First-principles data

A7 P, (0001)-plane biaxial strain: -1% by HSE12s -> calculated band gap Eg 0.00 eV [experiment: unstrained P (black phosphorus, Cmce): band gap 0.31 eV (single crystal, literature experiment)]